DFT results

DFT-HSE06 run on intermetallic PdIn (Pm3̄m, no. 221) finished: calculated band gap = 0.00 eV [experimental value: band gap 0 eV (B2, a metal, no gap)]
r²SCAN+SOC run on face-centered cubic platinum(311) surface, thickness t = 7.1 Å finished: calculated band gap = 0.00 eV [experimental value: bulk Pt (Fm-3m): band gap 0 eV (a metal, no gap)]
HSE12s run on MgIn2As2 (P63/mmc) finished: calculated band gap = 0.00 eV
DFT-PBEsol run on BaIrAs2 (Cmcm), (001) surface, 9.0 Å film finished: calculated band gap = 0.00 eV
DFT-HSE06 run on intermetallic Au₃Cu(311) surface (Pm3̄m, no. 221), thickness t = 4.8 Å finished: calculated band gap = 0.00 eV [experimental value: bulk Au3Cu (ordered L1_2, Pm-3m): band gap 0 eV (metallic, no gap)]
r²SCAN+rVV10 run on S₄SbV (C2/m, no. 12), sheet, 2-layer stack finished: calculated band gap = 0.00 eV
HSE03 run on intermetallic MgCu₃Zn₂(101̄0) surface (P6₃/mmc, no. 194), thickness t = 10.8 Å finished: calculated band gap = 0.00 eV
DFT-HSE06 run on intermetallic Ni₂CuAl(100) surface (I4/mmm, no. 139), thickness t = 7.4 Å finished: calculated band gap = 0.00 eV
DFT-HSE06 run on Br₄Cl₂RuTl₂ (C2/m, no. 12) finished: calculated band gap = 1.07 eV
DFT-HSE06 run on C₂CoFe₃Mn₂Sc₂ (Fmmm, no. 69) finished: calculated band gap = 0.00 eV
DFT-r2SCAN run on intermetallic NbRhPt₃, (001) film, ~8 Å thick ({110} of the parent tetragonal lattice), outermost Nb replaced by V finished: calculated band gap = 0.00 eV
DFT-r2SCAN run on intermetallic Y₂RuFe₃(101̄0) surface (P6₃/mmc, no. 194), thickness t = 13.1 Å finished: calculated band gap = 0.00 eV
vdW-DF3-opt1 run on CGe₂Si₄Sn (Cm, no. 8) finished: calculated band gap = 0.00 eV
vdW-DF-cx run on potassium sodium gallium arsenide (K₂NaGaAs₂), (010) film, ca. 7 Å thick, outermost potassium exchanged for cesium (remark: doubtful: the pseudopotential, basis or grid may have caused an error) finished: calculated band gap = 1.22 eV
DFT (LDA) run on NSiZr₃(100) surface (Cmcm, no. 63), thickness t = 3.4 Å finished: calculated band gap = 0.00 eV
DFT-PBEsol run on titanium zinc germanide (Ti₂ZnGe₃) (Amm2, no. 38), (010) surface, thickness t = 7.3 Å finished: calculated band gap = 0.00 eV